crystal, space group, system, observed, theory, remark, result
GaAl3O6, R-3, -, -, PBEsol, -, lowest Γ-point phonon frequency excluding acoustic modes (imaginary reported as negative) 172.7 cm⁻¹; average high-frequency dielectric constant 3.401; orientationally averaged refractive index in the long-wavelength limit 1.844; double refraction (ne − no) -0.083
CrTi₆C₄Nb, "P6̄m2, no. 187", -, -, PET-OMat-S (machine-learned potential), -, volume 12.6 Å³ per atom
BaCdMgTeO₆, "F4̄3m, no. 216", -, -, PBE+D3(BJ), -, volume 13.1 Å³ per atom
intermetallic Mg₂ZnCu₃, "R3̄m, no. 166", -, -, PBEsol, -, calculated bandgap energy 0.00 eV
Hf5NbC6, C2/m, -1.2% biaxial strain in the (001) plane, -, PET-OMAD-S (machine-learned potential), -, strain-induced change in total energy 5.098 meV/atom; half-trace of the in-plane stress tensor (compression negative) -5.810 GPa
Si₄GeSn₃, "P2, no. 3", -, -, r2SCAN, -, a-axis length 5.864 angstrom; b 5.919 angstrom; c-axis length 5.876 angstrom; crystal density 4.406 g/cm³; mean nearest-neighbour (NN) spacing 2.487 angstrom; lattice angle β of the conventional cell 90.35 degrees
CsRbPtCl6, F-43m, at 2 GPa, -, PBEsol, -, conduction-band effective mass 0.61 m_e
bismuth indium sulfide (BiInS₃), -, nanosheet, -, LDA, -, ionisation energy 6.34 eV
Mn5Si3-type Ta₅Si₃, -, "(0001) biaxial strain, ε = -1%", -, PBEsol, -, density of states N(E) averaged over approximately EF ± 0.4 eV 0.607 states/eV per atom
Zr2TiSnS8, C2/c, -, -, PBE, -, volume 23.3 Å³ per atom
intermetallic Ag₂Cu₃NiSn₂, "Amm2, no. 38", "(001) biaxial strain, ε = -1%", -, CHGNet 0.3.0 (machine-learned potential), -, strain-induced change in total energy 0.588 meV/atom; half-trace of the in-plane stress tensor (compression negative) -0.599 GPa
tungsten molybdenum carbide (WMo₂C₃), "P6̄m2, no. 187", -, -, PBEsol, -, volume 10.2 Å³ per atom
indium gallium phosphide (InGa₅P₆), "Cm, no. 8", -, -, PBEsol, -, hole effective mass (harmonic mean over directions) 0.197 m_e
gold copper arsenide (AuCu₃As₂), "P4̄m2, no. 115", -, -, SCAN, -, density of states N(E) averaged over approximately EF ± 0.2 eV 0.325 states/eV per atom
lutetium barium copper oxide (LuBa₂Cu₃O₆), "P4/mmm, no. 123", "(110) biaxial strain, ε = -2%", "unstrained LuBa2Cu3O6 (P4/mmm): a = 3.84, c = 11.841 Å (diffraction)", r2SCAN, -, a-axis length 3.806 angstrom; c-axis length 11.69 angstrom; crystal density 7.222 g/cm³; mean nearest-neighbour (NN) spacing 2.047 angstrom; shortest Cu–X distance (X in the first shell) 1.786 angstrom; distance from Cu to its farthest first-shell neighbor 1.911 angstrom
B2 KBr, -, -, "KBr (Fm-3m): highest zone-centre phonon 115 cm⁻¹ (film, far-infrared transmission)", PBEsol, without LO-TO splitting, highest optical phonon frequency at Γ 92 cm⁻¹
calcium beryllium arsenide (CaBe₂As₂), "P3̄m1, no. 164", -, -, r2SCAN, -, calculated Eg (direct) 1.737 eV
AgGaS2, R3m, -, "AgGaS2 (chalcopyrite, I-42d): band gap 2.64 eV (298 K, direct)", WC, -, calculated Eg (direct) 0.740 eV
intermetallic AuZn₃, "R3̄m, no. 166", -, "AuZn3 (primitive cubic, Pm-3n): band gap 0 eV (a metal, no gap)", r2SCAN, -, calculated bandgap energy 0.00 eV
zirconium titanium oxide (Zr₃TiO₈), "Amm2, no. 38", -, -, r2SCAN, -, distance from O to its farthest first-shell neighbor 2.085 angstrom
MgB2H8, -, sheet, -, PET-OMat-S (machine-learned potential), without LO-TO splitting, highest optical phonon frequency at Γ 2581 cm⁻¹
Ga4N3F3, C2, -, -, PBE, -, calculated Eg (direct) 1.135 eV
cubic BaF2, Fm-3m, -, smallest direct gap 11.0 eV (far-UV reflectance), GW (G0W0@PBE), -, calculated Eg (direct) 9.551 eV
LiLa4CuO8, Cmmm, -, -, revPBE+D3, -, calculated Eg (direct) 0.850 eV